Bi2SeTe2, sheet
functional: PBE
remark: without LO-TO splitting
top optical phonon: 151 cm⁻¹

InGa2P3 in P3m1, -1.5% biaxial strain in the (0001) plane
functional: HSE06@PBE
calculated smallest direct gap: 1.843 eV

HfCs2Cl6 in Fm-3m, +1.5% biaxial strain in the (110) plane
functional: PBEsol
volume: 31.3 Å³ per atom

Al8Co3Pt5 in Pmmm
functional: PBE
remark: doubtful: it includes the strain energy of another functional's geometry
energy of formation: -0.77 eV per atom

Co2PF in R-3m
functional: PBEsol
density of states within about 0.2 eV of the Fermi level: 0.714 states/eV per atom
mean Fermi velocity: 2.623 10⁵ m/s

CuNiCo3 in R3m
functional: SevenNet-0 (machine-learned potential)
elastic constant C44: 35.93 GPa
Poisson's ratio (Hill average): 0.385
longitudinal speed of sound in a polycrystal: 5.700 km/s
transverse speed of sound in a polycrystal: 2.462 km/s
elastic Debye temperature: 371.2 K

15R-SiC in R3m, +0.5% biaxial strain in the (0001) plane
functional: AM05
calculated smallest direct gap: 3.141 eV
measured: unstrained SiC (3C, F-43m): smallest direct gap = 6.0 eV (298 K)

InSc3O6 in R3
functional: SevenNet-l3i5+D3(BJ) (machine-learned potential)
elastic constant C44: 74.81 GPa
Poisson's ratio (Hill average): 0.319
longitudinal speed of sound in a polycrystal: 7.498 km/s
transverse speed of sound in a polycrystal: 3.867 km/s
elastic Debye temperature: 562.0 K

Co5Fe in P-3m1
functional: PBEsol
remark: doubtful: it includes the strain energy of another functional's geometry
energy of formation: 0.05 eV per atom

Cu3Au-type Rh3Hf
functional: LAK
calculated band gap: 0.00 eV
measured: band gap = 0 eV (Cu3Au type, a metal, no gap)

Hf2PbSrS6 in Amm2
functional: PBEsol
mean electron mass: 0.40 electron masses

Fe4CoNi3 in I4/mmm
functional: PW91
net moment: 1.63 μB per atom

GeTiO3 in P4mm
functional: PBE
volume: 13.2 Å³ per atom

MoHfN2 in C2/m
functional: LAK
remark: doubtful: it includes the strain energy of another functional's geometry
energy of formation: -0.96 eV per atom

HfN in P63/mmc
functional: LAK
volume: 11.8 Å³ per atom
measured: HfN (Fm-3m): volume = 11.53 Å³/atom (diffraction)

B82 InNi2
functional: r2SCAN
energy of formation: -0.02 eV per atom

spinel Ni2CoS4 in Fd-3m, at 8 GPa
functional: PBE
density of states within about 0.4 eV of the Fermi level: 0.454 states/eV per atom

Ni4CoGd in Cmmm, +1% uniaxial strain along [100]
functional: PBEsol
longest distance from Gd to its first shell of neighbours: 3.143 Å
mean transverse strain: -0.275 %

Zn2Ga in I4/mmm
functional: PBEsol
remark: doubtful: the k-mesh, or the interpolation on it, may be too coarse
density of states within about 0.2 eV of the Fermi level: 0.262 states/eV per atom

Nb2TiVO8 in Cm, +0.75% uniaxial strain along [001]
functional: LDA
volume: 12.3 Å³ per atom

Ni3Co6Gd2Mg in R3m
functional: PBE+U
energy of formation: -0.17 eV per atom

Li2NaF3 in P2_1/m
functional: PW91
remark: doubtful: it includes the strain energy of another functional's geometry
energy relative to the P2/m order: -17.34 meV/atom

TiGe in P63mc, on the lattice of SnGe
functional: MACE-MPA-0 (machine-learned potential)
elastic constant C11: 34.84 GPa
elastic constant C12: 24.05 GPa
elastic constant C13: 38.54 GPa
elastic constant C33: -24.48 GPa
elastic constant C44: 7.94 GPa

CuNi4La in P-6m2
functional: r2SCAN
volume: 14.2 Å³ per atom

Al3Zn9V2 in P-3m1
functional: PBE
largest spin moment on one atom: 0.000 μB

wurtzite InP in P63mc
functional: HSE06
calculated band gap: 1.28 eV
measured: InP (P63mc): band gap = 1.42 eV (nanostructure, 300 K, photoluminescence)

ZrHfGe2O8 in P422, on the lattice of HfZrTi2O8
functional: PBEsol
mean distance to the nearest neighbour: 1.875 Å
mean distance from the Ge site to its 4 nearest neighbours: 1.810 Å

Pb3ZrTi2O9 in Cmmm
functional: PBEsol+U
remark: doubtful
mean electron mass: 0.76 electron masses

InAl3Sb4 in R3m
functional: PBE
volume: 31.9 Å³ per atom

CdSn3O4, atomically thin sheet, on the lattice of Sn3ZnO4
functional: PBE
remark: doubtful
electron affinity: 3.83 eV

MoW2NbSi8 in Cmmm, +1.5% biaxial strain in the (100) plane
functional: PBEsol
calculated band gap: 0.00 eV

LiAuSb in P4/nmm
functional: r2SCAN+D3(BJ)
calculated band gap: 0.00 eV